Q: What does SevenNet-l3i5 (machine-learned potential) give for LiPd2Sn (Fm-3m)?
A: The energy of formation is -0.65 eV/atom.

Task: estimate the PBE result for AuAgSn3 (C2) (remark: doubtful: it includes the strain energy of another functional's geometry).
Answer: energy of formation 0.02 eV/atom

Q: What does PET-MAD-S 1.6 (machine-learned potential) give for C11b niobium disilicide (I4/mmm)?
A: The energy of formation is -0.43 eV/atom.
In the lab, NbSi2 (P6222) shows a formation enthalpy of -161.1 kJ/mol, or -0.5566 eV/atom (powder, 298 K, direct synthesis calorimetry).

Q: What does PBEsol give for D022 TaNi3 (I4/mmm)?
A: The energy of formation is -0.38 eV/atom.